{"compound": "CrGeO4", "space_group": "I4_1md, No. 109", "method": "r²SCAN+U", "average volume per atom [Å³/atom]": 9.4}
{"compound": "TlBa2PrCu2O7", "space_group": "P4/mmm", "method": "r2SCAN", "transport spin polarization for the optimal current direction [%]": 0.0, "max. AM spin splitting [eV]": 0.00, "average altermagnetic spin splitting [eV]": 0.000}
{"compound": "YPaPt2", "space_group": "Pmc2_1, No. 26", "method": "r2SCAN", "ΔEf [eV atom⁻¹]": -1.19}
{"compound": "Rb3Cu3Bi2", "space_group": "R-3m, No. 166", "method": "r²SCAN+rVV10", "bulk modulus B0 [GPa]": 20}
{"compound": "Ni3Si2O5(OH)4", "space_group": "P31m", "method": "r²SCAN+U+rVV10", "ΔEf [eV atom⁻¹]": -1.84}
{"compound": "V3Os5Si", "space_group": "P-31m", "method": "r2SCAN", "net magnetization [μB/atom]": 0.00}
{"compound": "CaPd3P", "space_group": "Aea2, No. 41", "method": "r²SCAN+rVV10", "ρ_calc [g/cm³]": 7.37, "decomposition energy ΔEd (compound minus competing phases) [meV/atom]": -5, "cohesive energy [eV atom⁻¹]": 4.65, "density of states at the Fermi level [per eV per atom]": 0.29}
{"compound": "NbTl7Se2", "space_group": "P-6m2, No. 187", "method": "r2SCAN", "ρ_calc [g/cm³]": 10.01, "decomposition energy ΔEd (compound minus competing phases) [meV/atom]": 19, "cohesive energy [eV atom⁻¹]": 2.93, "density of states at the Fermi level [per eV per atom]": 0.32}
{"compound": "Li2MnCl4", "space_group": "R3m, No. 160", "method": "r²SCAN+U+rVV10", "net magnetization [μB/atom]": 0.00}
{"compound": "Sr2CaTeO6", "space_group": "P21/c", "method": "an optimally tuned hybrid (PBE-based)", "tuned short-range Hartree–Fock exchange fraction [%]": 26.7, "spread Ω of the Wannier function used in the optimal tuning [Å²]": 1.44}
{"compound": "CaFe2AsP", "space_group": "P4/mmm", "method": "r2SCAN", "largest atomic magnetic moment [Bohr magnetons]": 2.55, "saturation magnetisation μ_0M_s [T]": 0.00, "magnitude of the spin polarisation of the Fermi-level density of states [%]": 0.0, "E(lowest non-FM order) − E(FM) [meV per magnetic atom]": -94}
{"compound": "Cs2BaS2", "space_group": "Ibam, No. 72", "method": "HSE06", "computed direct band gap [eV]": 3.14}
{"compound": "beryllium aluminum oxide", "space_group": "Fd-3m, No. 227", "method": "r2SCAN", "G-modulus [GPa]": 167, "Young modulus [GPa]": 402, "measured": "BeAl2O4 (Pnma): shear modulus = 160 GPa (single crystal, aggregate average of measured single-crystal elastic constants), Young's modulus = 446 GPa"}
{"compound": "Ca3RhO6", "space_group": "R-3c", "method": "r2SCAN", "ρ_calc [g/cm³]": 4.02, "decomposition energy ΔEd (compound minus competing phases) [meV/atom]": 53, "cohesive energy [eV atom⁻¹]": 5.09}
{"compound": "Li2SrSn", "space_group": "P6_3mc, No. 186", "method": "r2SCAN", "electronic contribution to the dielectric constant from r2SCAN": 12.51}
{"compound": "Sn3S2I2", "space_group": "C2/m, No. 12", "method": "HSEsol", "computed direct band gap [eV]": 1.02, "computed SOC-corrected band gap [eV]": 0.95, "ρ_calc [g/cm³]": 4.86, "decomposition energy ΔEd (compound minus competing phases) [meV/atom]": 52}
{"compound": "manganese(II) sulfate", "space_group": "I4_1/amd, No. 141", "method": "r²SCAN+U", "computed energy band gap [eV]": 5.58}
{"compound": "Na5Ag2F8", "space_group": "Cmmm, No. 65", "method": "r2SCAN", "ρ_calc [g/cm³]": 3.95, "decomposition energy ΔEd (compound minus competing phases) [meV/atom]": 21, "cohesive energy [eV atom⁻¹]": 3.59, "density of states at the Fermi level [per eV per atom]": 0.05}
{"compound": "VO(OH)", "space_group": "Pc", "system": "transition: Néel", "method": "r²SCAN+U fit to orders", "Curie–Weiss temperature ΘCW from exchange parameters fitted to magnetic orderings [K]": 85, "magnon bandwidth from energy mapping [meV]": 96, "magnon velocity from energy mapping [km/s]": 13.1}
{"compound": "Ca2FeOsO6", "space_group": "P2_1/m, No. 11", "method": "r2SCAN", "net magnetization [μB/atom]": 0.00}
{"compound": "SrCaMn2O6", "space_group": "Pmn2_1, No. 31", "method": "PBEsol", "largest atomic magnetic moment [Bohr magnetons]": 2.19, "saturation magnetisation μ_0M_s [T]": 0.00, "E(lowest non-FM order) − E(FM) [meV per magnetic atom]": -107}
{"compound": "Cs2Zn3S4", "space_group": "Ibam, No. 72", "method": "PBE", "net magnetization [μB/atom]": 0.00}
{"compound": "cuprous ferrite", "space_group": "P4_12_12, No. 92", "method": "r2SCAN", "ρ_calc [g/cm³]": 5.10, "decomposition energy ΔEd (compound minus competing phases) [meV/atom]": 111, "cohesive energy [eV atom⁻¹]": 4.69, "measured": "CuFeO2 (delafossite, R-3m): density = 5.41 g/cm³"}
{"compound": "K2PtAs2", "space_group": "Pnma", "method": "r2SCAN", "ΔEf [eV atom⁻¹]": -0.61}
{"compound": "TaAs2", "space_group": "C2/m", "method": "r2SCAN", "net magnetization [μB/atom]": 0.00}
{"compound": "Hf5Zn3", "space_group": "P6_3/mcm, No. 193", "method": "r2SCAN", "average volume per atom [Å³/atom]": 19.4}
{"compound": "FeRh3", "space_group": "I4/mmm, No. 139", "method": "r2SCAN", "largest atomic magnetic moment [Bohr magnetons]": 3.37, "saturation magnetisation μ_0M_s [T]": 0.00, "magnitude of the spin polarisation of the Fermi-level density of states [%]": 0.0, "E(lowest non-FM order) − E(FM) [meV per magnetic atom]": -40}
{"compound": "Ta5Ge3B", "space_group": "P6_3/mcm, No. 193", "method": "PBE", "net magnetization [μB/atom]": 0.00}
{"compound": "Mg3MnTe4", "space_group": "Pnma, No. 62", "method": "r²SCAN+rVV10", "average volume per atom [Å³/atom]": 33.2}
{"compound": "CrS", "space_group": "P42/mmc", "method": "r²SCAN+rVV10", "largest atomic magnetic moment [Bohr magnetons]": 3.28, "saturation magnetisation μ_0M_s [T]": 0.00, "E(lowest non-FM order) − E(FM) [meV per magnetic atom]": -33.1, "measured": "CrS (monoclinic, C2/c): ordered moment = 3.4 μB (for Cr, neutron diffraction)"}
{"compound": "stetindite (cerium(IV) silicate)", "method": "r²SCAN+U", "average volume per atom [Å³/atom]": 12.7, "measured": "volume = 12.49 Å³/atom (diffraction)"}
{"compound": "CsNdO2", "space_group": "P6_3/mmc, No. 194", "method": "PBE", "ρ_calc [g/cm³]": 6.22, "decomposition energy ΔEd (compound minus competing phases) [meV/atom]": -38, "measured": "CsNdO2 (β-RbScO2 type, P-6m2): density = 6.28 g/cm³ (powder)"}